At the HSE06 level, zinc hexafluorotitanate (Fm-3m) shows a calculated widest DOS gap near the Fermi level EF of 6.534 eV and a calculated E_gap (HOMO-LUMO) of 6.534 eV.
According to HSE06+D3(BJ), a Zr-on-Sc substitution in ScBr2I (C2/m) (1 out of 8) has a calculated widest DOS gap near the Fermi level EF of 2.095 eV, a calculated E_gap (HOMO-LUMO) of 1.295 eV, a net magnetic moment of the simulation cell (spin only) of 1 μB and a highest spin moment of any atom of 0.586 μB.
According to TASK, a neutral vacant Ge site (site 2 of 3) in SnGe3SeTe3 (R3m) (32-atom host supercell) has a calculated widest DOS gap near the Fermi level EF of 0.641 eV and a calculated E_gap (HOMO-LUMO) of 0.000 eV.
According to r2SCAN, a neutral vacant Cd site in CdZn3S3Se (P3m1) (32-atom host supercell) (remark: doubtful: the moment doesn't fit the electron count, so bands are partly filled on this k-mesh) has a calculated widest DOS gap near the Fermi level EF of 1.965 eV and a calculated E_gap (HOMO-LUMO) of 0.000 eV.
At the HSE06 level, tribarium silicate (I4/mcm) shows a calculated widest DOS gap near the Fermi level EF of 4.987 eV and a calculated E_gap (HOMO-LUMO) of 4.987 eV.
According to HSE06, Mg3Cd3Zn2S8 (P-4) has a calculated widest DOS gap near the Fermi level EF of 3.208 eV and a calculated E_gap (HOMO-LUMO) of 3.208 eV.
According to DD-RSH-CAM, an As-on-Se substitution in MgBeSe2 (I-42d) (1 out of 16) has a calculated widest DOS gap near the Fermi level EF of 1.919 eV, a calculated E_gap (HOMO-LUMO) of 1.562 eV, a net magnetic moment of the simulation cell (spin only) of 1 μB and a highest spin moment of any atom of 0.353 μB.
At the HSE06 level, a neutral vacant N site (site 2 of 3) in Sc2C3N6 (C2/m) (33-atom host supercell) shows a calculated widest DOS gap near the Fermi level EF of 2.676 eV and a calculated E_gap (HOMO-LUMO) of 0.000 eV.
According to HSE06, CuGaSiO4 (I212121) has a calculated widest DOS gap near the Fermi level EF of 2.168 eV and a calculated E_gap (HOMO-LUMO) of 2.168 eV.
In experiments on KGdS2 (R-3m), the band gap is 3.76 eV (doped, band edge in photoluminescence excitation). According to PBEsol+SOC, a N-on-S substitution in KGdS2 (R-3m) (12.5% N substitution) has a calculated widest DOS gap near the Fermi level EF of 1.487 eV and a calculated E_gap (HOMO-LUMO) of 0.000 eV.
At the vdW-DF3-opt1 level, Pb8Se3Te5 (P2/m) shows a calculated widest DOS gap near the Fermi level EF of 0.399 eV and a calculated E_gap (HOMO-LUMO) of 0.399 eV.
At the PBEsol level, Cd4Zn4S3Se5 (P3m1) shows a calculated widest DOS gap near the Fermi level EF of 0.723 eV and a calculated E_gap (HOMO-LUMO) of 0.723 eV.
In the lab, Ba2BiTaO6 (R-3) shows a band gap of 3.2 eV (film, 40 nm, optical absorption). At the PBEsol level, a Li-on-Bi substitution in Ba2BiTaO6 (C2/m) (1 out of 4) shows a calculated widest DOS gap near the Fermi level EF of 1.940 eV and a calculated E_gap (HOMO-LUMO) of 0.000 eV.
At the HSE06 level, RuGaF6 (R-3) (remark: doubtful) shows a calculated widest DOS gap near the Fermi level EF of 2.799 eV.
According to AM05, K3H2F (I4/mmm) has a calculated widest DOS gap near the Fermi level EF of 3.913 eV and a calculated E_gap (HOMO-LUMO) of 3.913 eV.
At the DD-PBE0 level, calcium metavanadate (C2/m) shows a calculated widest DOS gap near the Fermi level EF of 5.493 eV and a calculated E_gap (HOMO-LUMO) of 5.493 eV.